First-principles data

Ti substituting for V in ZrV2O7 (Pa-3) (1 in 8) was studied in SCAN0, where its theoretical largest Eg near the Fermi energy equals 2.845 eV, its net spin magnetisation per cell equals 1 μB and its highest spin magnetic moment among all atomic sites equals 0.320 μB. Measurements on undoped ZrV2O7 (Pa-3) find an optical gap of 2.05 eV (ceramic, 298 K, UV-vis absorption).

Hg substituting for Zn in Cd3ZnSe4 (Pmm2) (1 in 4) was studied in r2SCAN+rVV10, where its theoretical largest Eg near the Fermi energy equals 0.990 eV and its theoretical energy of the lowest unoccupied state relative to the highest occupied state equals 0.990 eV.

Within DD-RSH-CAM, a B substitutional on Si (BSi) in Hf2ZrSiC4 (P3m1, no. 156) (1 in every 4 substituted) is found to have a theoretical largest Eg near the Fermi energy of 0.637 eV, a theoretical energy of the lowest unoccupied state relative to the highest occupied state of 0.637 eV, a net spin magnetisation per cell of 1 μB and a highest spin magnetic moment among all atomic sites of 0.349 μB.

Within HSE, YScTa2O8 (C2) is found to have a theoretical largest Eg near the Fermi energy of 5.441 eV and a theoretical energy of the lowest unoccupied state relative to the highest occupied state of 5.441 eV.

Within LDA, hexagonal gallium(III) phosphide is found to have a theoretical largest Eg near the Fermi energy of 1.205 eV and a theoretical energy of the lowest unoccupied state relative to the highest occupied state of 1.205 eV. Experimentally, GaP (P63mc) has a band gap of 2.19 eV (nanostructure, film, 10 K, photoluminescence excitation).

Within HSE, TiRuAl2 (F-43m, no. 216) is found to have a theoretical largest Eg near the Fermi energy of 0.885 eV and a theoretical energy of the lowest unoccupied state relative to the highest occupied state of 0.885 eV.

A Pb substitutional on Cu (PbCu) in LaCuZr2N4 (P21/m, no. 11) (1 in every 4 substituted) was studied in HSE, where its theoretical largest Eg near the Fermi energy equals 0.744 eV and its theoretical energy of the lowest unoccupied state relative to the highest occupied state equals 0.000 eV.

A Tl substitutional on In (TlIn) in Mn2InTaO6 (R3, no. 146) (1 in every 4 substituted) was studied in HSE, where its theoretical largest Eg near the Fermi energy equals 2.689 eV, its theoretical energy of the lowest unoccupied state relative to the highest occupied state equals 2.689 eV, its net spin magnetisation per cell equals 0.000 μB and its highest spin magnetic moment among all atomic sites equals 4.400 μB.